tetragonal CdMgSe$_2$ (#115) | PET-OMAD-S (machine-learned potential) | bulk modulus B 49 GPa
FeSi-type RuSi (P213), -3% biaxial strain in the (111) plane | PBEsol | atomic volume 12.4 Å^3/atom
tetragonal PbSnHf$_4$As$_6$ (#121), biaxially strained by -0.8% in the (100) plane | PBEsol (remark: doubtful) | density of states N(E) averaged over approximately E$_F$ ± 0.4 eV 0.387 states/eV per atom
orthorhombic AlAg$_2$ (#65) | WC | atomic volume 16.4 Å^3/atom
monoclinic V$_{10}$ZrHf (#12), +1.6% equibiaxial strain in (001), other strain components zero | MACE-MPA-0 (machine-learned potential) | total energy per atom referenced to zero strain 6.287 meV per atom | average in-plane stress (tensile positive) 4.089 GPa
beta-cristobalite SiO2 (I-42d), +4.5% shear strain between [110] and [001] | GW (G0W0 from PBEsol) | calculated E$_g$ (direct) 8.762 eV [measured: unstrained SiO2 (P42/mnm): optical gap 8.75 eV (single crystal, 290 K, optical absorption threshold)]
trigonal ZnMg$_5$S$_2$Te$_4$ (#156) | LDA (remark: doubtful: it includes the strain energy of another functional's geometry) | E$_f$ -0.93 eV atom⁻¹
hexagonal PdPt (#194) | r2SCAN | density of states N(E) averaged over approximately E$_F$ ± 0.2 eV 1.788 states/eV per atom | mean Fermi velocity ⟨v$_F$⟩ 3.092 10⁵ m/s | Drude plasma energy ħω_p averaged over directions 6.422 eV | in-plane Drude plasma frequency 7.102 eV | c-axis Drude plasma frequency 4.783 eV | direction-averaged ρλ 5.034 10⁻¹⁶ Ω m²
rhombohedral Sn$_2$CdPb$_2$S$_5$ (#166) | PET-MAD-S 1.6 (machine-learned potential) | G$_H$ 18.50 GPa | aggregate Young's modulus Y (VRH) 50.27 GPa | C11 78.62 GPa | C12 51.57 GPa | C13 46.35 GPa | C33 86.16 GPa
orthorhombic Ni$_4$TiZrSi$_4$ (#65) | PBEsol | atomic volume 13.1 Å^3/atom
tetragonal HfScY (#107) | SevenNet-l3i5 (machine-learned potential) | G$_H$ 16.05 GPa | aggregate Young's modulus Y (VRH) 44.63 GPa | C11 91.69 GPa | C12 45.01 GPa | C13 61.92 GPa | C33 96.53 GPa
monoclinic RhRu$_2$ (#15) | r2SCAN (remark: doubtful) | Drude plasma energy ħω_p averaged over directions 6.333 eV